First-principles data

| crystal | space group | method | remark | result | measured |
|---|---|---|---|---|---|
| IrO2 | P42/mnm | optB88-vdW//rev-vdW-DF2 | not checked against measurements | E_form -1.02 eV per atom | formation enthalpy -57.7 kcal/mol (TiO2 type, 298 K) |
| Ni3Si2 | Cmcm | RPBE//rev-vdW-DF2 | - | E_form -0.49 eV per atom | Ni3Si2 (Cmc21): formation enthalpy -232.3 kJ/mol, or -0.4815 eV/atom (298 K) |
| α-PtI4 | - | optB88-vdW//rev-vdW-DF2 | not checked against measurements | E_form (from solid Pt and I₂ gas) -0.50 eV per atom | - |
| Sc2C | P-3m1 | r2SCAN+rVV10//rev-vdW-DF2 | not checked against measurements; counts from a magnetic state of an element, which rev-vdW-DF2 finds nonmagnetic | E_form -0.56 eV per atom | - |
| α-B6O | - | rev-vdW-DF2 | not checked against measurements | E_form (from α-boron and O₂ gas) -0.73 eV per atom | - |
| RuTi | Pm-3m | optB86b-vdW on r2SCAN geometries | - | E_form -0.76 eV per atom | formation enthalpy -154 kJ/mol (by calorimetry) |
| Nb2F5 | Im-3m | r2SCAN+rVV10//rev-vdW-DF2 | not checked against measurements; has imaginary modes; open d shells are described poorly without a U | E_form -3.05 eV per atom | - |
| D022 Al3Ti | - | r2SCAN+rVV10//rev-vdW-DF2 in VASP | - | E_form -0.44 eV per atom | formation enthalpy -149.6 kJ/mol (from fcc Al and alpha-Ti) |
| IrSi | Pnma | r²SCAN | - | E_form -0.74 eV per atom | formation enthalpy -128 kJ/mol (298 K) |
| WOCl3 | P42/mnm | optB88-vdW//rev-vdW-DF2 | not checked against measurements; has imaginary modes | E_form (from solid W and O₂ gas and Cl₂ gas) -1.50 eV per atom | - |
| CoSi | P213 | r²SCAN | - | E_form -0.51 eV per atom | formation enthalpy -100 kJ/mol (298 K) |
| Ta6Zn7 | R-3m | RPBE//rev-vdW-DF2 | not checked against measurements | E_form -0.07 eV per atom | - |
| W3O8 | Pbam | rev-vdW-DF2 | not checked against measurements | E_form -2.24 eV per atom | W3O8 (monoclinic): formation enthalpy -2274 kJ/mol, or -2.143 eV/atom (298 K) |
| A15 Mo3Si | Pm-3n | optB88-vdW//rev-vdW-DF2 in VASP | - | E_form -0.25 eV per atom | formation enthalpy -113 kJ/mol, or -0.293 eV/atom |
| V3Al | Pm-3n | rev-vdW-DF2 | has imaginary modes | E_form -0.12 eV per atom | - |
| rhombohedral boron subnitride B13N2 | - | optB88-vdW//rev-vdW-DF2 | not checked against measurements; has imaginary modes | E_form (from α-boron and N₂ gas) -0.24 eV per atom | - |
| CrB-type HfAl | - | RPBE//rev-vdW-DF2 | - | E_form -0.40 eV per atom | formation enthalpy -79.79 kJ/mol (direct synthesis calorimetry) |
| ZnBr2 | I41/acd | rev-vdW-DF2 | not checked against measurements | E_form (from solid Zn and Br₂ gas) -1.09 eV per atom | - |
| Ni3Si | Pm-3m | r2SCAN+rVV10//rev-vdW-DF2 | - | E_form -0.45 eV per atom | formation enthalpy -148.5 kJ/mol (L12) |
| V5P3 | P63/mcm | r2SCAN+rVV10//rev-vdW-DF2 | not checked against measurements | E_form (from solid V and black phosphorus) -0.88 eV per atom | - |
| Ni5Al3 | Cmmm | optB88-vdW//rev-vdW-DF2 | - | E_form -0.57 eV per atom | - |
| CsCl-type IrAl | - | r2SCAN+rVV10//rev-vdW-DF2 in VASP | - | E_form -1.03 eV per atom | formation enthalpy -185 kJ/mol (give or take 0.018, by direct synthesis calorimetry) |
| NbAl3 | I4/mmm | r²SCAN | - | E_form -0.48 eV per atom | - |
| TiSi2 | Fddd | r²SCAN | - | E_form -0.52 eV per atom | formation enthalpy -42.9 kcal/mol (298 K) |
| Hf7P4 | C2/m | rev-vdW-DF2 | not checked against measurements | E_form (from solid Hf and black phosphorus) -1.09 eV per atom | - |
| VBr3 | R-3 | r2SCAN+rVV10//rev-vdW-DF2 | not checked against measurements; open d shells are described poorly without a U | E_form (from solid V and Br₂ gas) -1.40 eV per atom | - |
| Cu15Si4 | I-43d | optB88-vdW//rev-vdW-DF2 | - | E_form -0.01 eV per atom | - |
| Ni31Si12 | P321 | RPBE//rev-vdW-DF2 | - | E_form -0.46 eV per atom | formation enthalpy -1850 kJ/mol |
| hexagonal ZrP | P63/mmc | rev-vdW-DF2 | not checked against measurements | E_form (from solid Zr and black phosphorus) -1.46 eV per atom | - |
| α-ZnP2 | - | rev-vdW-DF2 | not checked against measurements | E_form (from solid Zn and black phosphorus) -0.25 eV per atom | - |
| V2P | Pnma | r2SCAN+rVV10//rev-vdW-DF2 | not checked against measurements | E_form (from solid V and black phosphorus) -0.89 eV per atom | - |
| Mo2N | I41/amd | rev-vdW-DF2 | not checked against measurements; has imaginary modes | E_form -0.38 eV per atom | formation enthalpy -81.89 kJ/mol (powder, 298 K, combustion calorimetry) |